Compound, Space group, Method, Remark, Highest optical phonon frequency at Γ [cm⁻¹], lab value
wurtz-stannite CdCu₂SiS₄, -, DFT-r2SCAN, without LO-TO splitting, 518, -
C₁₂H₁₂N₁₀O₁₀S₂Zn, "P-1, no. 2", r²SCAN+rVV10, without LO-TO splitting, 3272, -
CsNbP₂O₈, "C2/m, no. 12", DFT-r2SCAN, without LO-TO splitting, 1281, -
vacancy-ordered double perovskite PtRb₂I₆, -, r²SCAN+rVV10, has imaginary modes; without LO-TO splitting, 182, -
CrDyO₄, "I4₁22, no. 98", r²SCAN+U, without LO-TO splitting, 900, -
C₅H₈N₂S, "Cmcm, no. 63", r²SCAN+rVV10, has imaginary modes; without LO-TO splitting, 3246, -
RbVF3, Pm-3m, r²SCAN+U, without LO-TO splitting, 436, -
olivine-type HoNaGeO₄, -, DFT-r2SCAN, without LO-TO splitting, 844, -
MoPdBaO₆, "P312, no. 149", DFT-r2SCAN, without LO-TO splitting, 735, -
ordered ZnTe₀.₂Se₀.₈, "R3m, no. 160", DFT-r2SCAN, without LO-TO splitting, 239, -
Ir₃Si₂, "P-3m1, no. 164", DFT-r2SCAN, without LO-TO splitting, 389, -
ordered Hg₀.₂₅Cd₀.₇₅O, "Pmn2₁, no. 31", DFT-r2SCAN, without LO-TO splitting, 470, -
Al₂TeSe₄, "I4/m, no. 87", r²SCAN+rVV10, without LO-TO splitting, 418, -
Gd3ONTe2, Pnma, DFT-r2SCAN, without LO-TO splitting, 600, -
ordered CdTe₀.₅Se₀.₅, "I-42d, no. 122", r²SCAN+rVV10, without LO-TO splitting, 184, -
ordered Zr₀.₅Ti₀.₅O₂, "P2/c, no. 13", DFT-r2SCAN, without LO-TO splitting, 781, "Zr0.5Ti0.5O2 (zirconium titanate, Zr/Ti disordered, Pbcn): highest zone-centre phonon 790 cm⁻¹ (powder, Raman spectroscopy)"
UScS₃, "Cmcm, no. 63", DFT-r2SCAN, without LO-TO splitting, 355, -
Au₂ZnO₄, "I4₁/amd, no. 141", DFT-r2SCAN, without LO-TO splitting, 708, -
Y₃Ca₂Si₃O₁₃, "P6₃/m, no. 176", DFT-r2SCAN, has imaginary modes; without LO-TO splitting, 1017, -
TiPtGa, P63/mmc, DFT-r2SCAN, without LO-TO splitting, 271, -
YSiS₃, "P2₁/c, no. 14", DFT-r2SCAN, without LO-TO splitting, 609, -
NaCl-type NaI, -, r²SCAN+rVV10, without LO-TO splitting, 126, "NaI (Fm-3m): highest zone-centre phonon 115 cm⁻¹ (film, far-infrared transmission)"
GaV3O8, Cm, PBEsol+U, has imaginary modes; without LO-TO splitting, 932, -
CoAgF₅, "C2/c, no. 15", r²SCAN+U, without LO-TO splitting, 575, -